Calculations on CsPu2F7 in No. 65 with r²SCAN+U yield a net spin moment of 0.00 μB/atom.
Calculations on CaMnAl9 in No. 194 with DFT (r2SCAN) yield a net spin moment of 0.00 μB/atom.
Calculations on Fe6OF11 in No. 1 with r²SCAN+U yield a net spin moment of 0.06 μB/atom.
Calculations on KLiSbCl6 in No. 163 with r²SCAN+rVV10 yield a net spin moment of 0.11 μB/atom.
With r²SCAN+U, we obtain for Mg2TaVO6 in P21/m a net spin moment of 0.00 μB/atom.
With r²SCAN+U, we obtain for PbAcCu2F8 in No. 82 a net spin moment of 0.08 μB/atom.
With r²SCAN+rVV10, we obtain for FeTi4Te8 in No. 12 a net spin moment of 0.02 μB/atom.
Calculations on CsRbCo2Cl8 in No. 2 with r²SCAN+U+rVV10 yield a net spin moment of 0.00 μB/atom.
With r²SCAN+U, we obtain for TiVO4 in No. 1 a net spin moment of 0.17 μB/atom.
With DFT (r2SCAN), we obtain for CaTiSb in No. 129 a net spin moment of 0.00 μB/atom.
With DFT (r2SCAN), we obtain for K2Pu2O7 in No. 15 a net spin moment of 0.36 μB/atom.
With r²SCAN+U+rVV10, we obtain for NaPb2MnCl8 in No. 10 a net spin moment of 0.33 μB/atom.
With DFT (r2SCAN), we obtain for CaLa2Au in P4mm a net spin moment of 0.00 μB/atom.
With DFT (r2SCAN), we obtain for Sc3CP in Cmcm a net spin moment of 0.00 μB/atom.
Calculations on AgCuF4 in No. 15 with r²SCAN+U yield a net spin moment of 0.00 μB/atom.
Calculations on La4InGa in No. 12 with DFT (r2SCAN) yield a net spin moment of 0.00 μB/atom.
Calculations on Ba5Zn2In in I4/mcm with DFT (r2SCAN) yield a net spin moment of 0.03 μB/atom.
Calculations on RbPdI2Br6 in P1 with r²SCAN+rVV10 yield a net spin moment of 0.00 μB/atom.
With DFT (r2SCAN), we obtain for MoMn3B4 in No. 6 a net spin moment of 0.91 μB/atom.
With r²SCAN+rVV10, we obtain for TlCe2Se6 in No. 71 a net spin moment of 0.11 μB/atom.
Calculations on AgCuInF6 in No. 15 with DFT (r2SCAN) yield a net spin moment of 0.00 μB/atom.
With r²SCAN+U, we obtain for BaYMn2O5 in No. 129 a net spin moment of 0.00 μB/atom. Experimentally, it has a saturation moment per atom of 0.1056 μB (powder, magnetization).
Calculations on Sr2MnPt4Ge3 in No. 115 with DFT (r2SCAN) yield a net spin moment of 0.00 μB/atom.
With DFT (r2SCAN), we obtain for RbIrIO6 in No. 149 a net spin moment of 0.11 μB/atom.